cubic La2MnH6 (space group Fm-3m, No. 225) / r2SCAN / density: 5.65 g/cm^3 / formation energy with respect to competing phases: 76 meV/atom / cohesive energy: 3.32 eV atom⁻¹ / density of states at the Fermi energy: 0.29 per eV per atom
rhombohedral Y2CuSe (space group R-3m, No. 166) / r2SCAN / E_f: -1.1 eV atom⁻¹
rhombohedral Li4Fe3AlO8 (space group R-3m, No. 166) / r²SCAN+U / calculated band-gap energy: 2.0 eV
orthorhombic NaPtAlO4 (space group Imma, No. 74) / HSE06 / calculated E_g^dir: 3.73 eV
orthorhombic Y2GaS (space group Cmcm, No. 63) / r2SCAN / density: 5.16 g/cm^3 / formation energy with respect to competing phases: 4 meV/atom / cohesive energy: 5.05 eV atom⁻¹ / density of states at the Fermi energy: 0.39 per eV per atom
cubic Lu3Os3Ga8Sb (space group Pm-3m, No. 221) / r²SCAN0 / density: 11.51 g/cm^3 / formation energy with respect to competing phases: 33 meV/atom
cubic Cu6CrO8 (space group Fm-3m, No. 225) / HSE06 / magnetic moment per atom: 0.0 μB/atom
tetragonal Zr5Te4 (space group I4/m, No. 87) / the RPA on formation and cohesion (on r²SCAN's orbitals) / RPA cohesive energy: 5.24 eV atom⁻¹
tetragonal EuGa4 (space group I4/mmm, No. 139) / r2SCAN / E_f: -0.5 eV atom⁻¹
orthorhombic BaNi2As4 (space group Fddd, No. 70) / r2SCAN / density: 6.30 g/cm^3 / formation energy with respect to competing phases: 36 meV/atom / cohesive energy: 3.82 eV atom⁻¹ / density of states at the Fermi energy: 0.44 per eV per atom
Mg3IrO6 (space group R3) / r2SCAN / volume: 10 Å³/atom
cubic Si3As4 (space group P-43m, No. 215), light: lamp, lifetime: 1, gap: G0W0, bands: semilocal / a photovoltaic cell's simulation (drift-diffusion, with G0W0's gap and AMSET on r²SCAN's bands) / PCE under the lamp: 4 % / open-circuit voltage under lamp illumination: 0.20 V / I_sc per watt of incident lamp light: 399 mA/W / FF (lamp illumination): 51 %
Ba4N2HBr (space group R-3m) / r2SCAN / magnetic moment per atom: 0.0 μB/atom
orthorhombic Tm5In2Bi2 (space group Cmce, No. 64) / r2SCAN / volume: 28 Å³/atom
chalcopyrite ZnGeP2 (space group I-42d) / AFQMC on cohesion (with the RPA's size correction) / AFQMC atomization energy per atom: 3.38 eV atom⁻¹ / fraction of the cohesive energy due to electron correlation: 52 %
AlB2-type tantalum diboride (space group P6/mmm, No. 191) / PBEsol / shear modulus G: 211 GPa / Young's modulus: 520 GPa [measured: shear modulus 228 GPa (powder), Young's modulus 550 GPa]